Crystal & Symmetry & System & Method & Remark & Result & experiment \\
\hline
InS & P63/mmc & - & PBE+D3(BJ) & - & V/N 26.1 Å³/atom & InS (Pnnm): volume = 23.29 Å³/atom (diffraction) \\
ZrTiC2 & R-3m & (11-20) surface, 8.0 Å film & PBEsol & - & work function Φ 3.75 eV & - \\
ordered Ge$_{0.5}$Si$_{0.5}$O$_2$ & Pmn2$_1$ & (100) surface, thickness t = 6.9 Å & PBE+D3(BJ) & doubtful: it includes the strain energy of another functional's geometry & surface energy per unit area 2.55 J/m2 & - \\
Sn3Ge5 & P-43m & neutral Sn vacancy, 32-atom cell, Ge-rich & PBE & doubtful: it includes the strain energy of another functional's geometry & formation energy E$_f$ 1.55 eV & - \\
zinc-blende InSb & F-43m & (110) surface, 11.6 Å film & revTPSS & - & E$_{vac}$ − E$_{CBM}$ 3.91 eV & electron affinity = 4.59 eV (single crystal, (110) face, photoelectric threshold minus gap) \\
rhombohedral InSe & - & two-dimensional crystal, N = 2 layers & PBE+D3(BJ) & - & mean nearest-neighbor separation 2.660 Å; thickness between the outermost atoms 13.70 Å; avg. interlayer spacing 8.318 Å & - \\
ZnCd$_2$S$_2$Se & Imm2 & (010) surface, thickness t = 12.1 Å & PBEsol+D3(BJ) & doubtful: it includes the strain energy of another functional's geometry & surface energy per unit area 0.75 J/m2 & - \\
rock-salt CdSe & - & (001) surface, thickness t = 17.2 Å & LDA & doubtful & DOS within ~0.2 eV of E$_F$ 0.242 states/eV per atom & - \\
Co$_2$IrTa & P4/mmm & neutral tantalum vacancy (V$_{Ta}$), 32-atom supercell & PBEsol & - & mean outward NN displacement Δr around the defect -0.055 Å; maximum displacement of a host atom from its unrelaxed position 0.110 Å & - \\
Zr$_3$Hf$_2$C$_2$N$_3$ & Immm & - & PBEsol & - & ΔH$_f$ -1.62 eV per atom & - \\
SnSi$_6$Ge$_7$ & R3 & - & HSE06@PBE & doubtful: the k-points may have missed a band edge, or a crossing of bands & calculated maximum bandgap in the neighbourhood of the Fermi energy 1.130 eV; calculated HOMO-LUMO gap 1.130 eV & - \\
ZnTaB$_4$ & Pmmm & carbon substituting for boron (C$_{B}$) (site 2 of 2), C doping level: 3.12% & PBE & - & a 3.054 Å; cell parameter along the b axis 3.380 Å; cell length c 5.309 Å; average nearest-neighbor distance at the 3-coordinate dopant site 1.679 Å; relative change in mean atomic volume -0.093 % & - \\
TaSiC$_2$ & P3m1 & neutral tantalum vacancy (V$_{Ta}$), 36-atom cell, chemical potentials of the pure elements & PBEsol & - & formation energy E$_f$ 3.10 eV & - \\
ordered In$_{0.5}$Al$_{0.5}$Sb & R3m & (11$\bar{2}$0) surface, thickness t = 4.5 Å & PBE0@PBE & - & calculated band gap 2.43 eV & - \\
CSi3 & R3m & (11-20) surface, 10.0 Å film & PBEsol & - & work function Φ 4.75 eV & - \\
1T-PdTe$_2$ & - & (10$\bar{1}$0) surface, thickness t = 17.5 Å & PBEsol & - & calculated band gap 0.00 eV & bulk PdTe2 (C6, P-3m1): band gap = 0 eV (a metal, no gap) \\